Simulation summary

Within r²SCAN, Mg3GaAl (Immm) is found to have a shortest Ga–Al bond length of 2.56 Å, a shortest Mg–Mg bond length of 2.73 Å and a shortest Mg–Ga bond length of 2.74 Å.
C4H5GdN2O7S (P21/c) was studied in r2SCAN+rVV10, where its shortest O–S bond length equals 1.46 Å and its shortest Gd–O bond length equals 2.32 Å.
Within r2SCAN+rVV10, K3Rb3S2Se4 (#189) is found to have an atomic volume of 34.7 A^3/atom.
Be13Th (#226) was studied in r²SCAN (remark: metallic, and in good metals electrons carry most of the heat), where its bulk-to-shear modulus ratio equals 0.94, its v_l equals 8.32 km/s, its v_t equals 5.52 km/s, its average sound velocity equals 6.04 km/s, its T_D equals 837 K and its κ_L,min equals 2.3 W/mK. When it is measured, the Debye temperature is 618 K (from the heat capacity).
Within r2SCAN+U, F8MoNaSn2 (#2) is found to have an average partial charge on sodium by Bader partitioning of 0.90 e, an average partial charge on tin by Bader partitioning of 1.61 e, an average partial charge on molybdenum by Bader partitioning of 2.20 e and an average partial charge on fluorine by Bader partitioning of -0.79 e.
CrCs2F6K (#225) was studied in r2SCAN+U, where its C11 equals 79.8 GPa, its C12 equals 21.5 GPa and its C44 equals 16.2 GPa.
Within r²SCAN, AuGa (#62) is found to have a shear modulus of 28.1 GPa, an E of 77.1 GPa, a Poisson's ratio σ of 0.37, a mass density of 12.5 g/cm^3, a bulk modulus of 98.8 GPa and an elastic anisotropy index Aᵁ of 2.7.
Within r2SCAN+rVV10 shifted to the HSE06 gap, LiYPaSe4 (Imma) is found to have a calculated blueshift of the absorption onset from the bandgap of 0.16 eV, an absorption threshold for vertical transitions at α = 10 μm⁻¹ of 4.08 eV, an optical absorption coefficient for vertical transitions at a wavelength of 589 nm of 0.79 per μm and a maximum theoretical PV efficiency for a 0.5-micrometer-thick absorber (direct absorption only) of 16.6 %.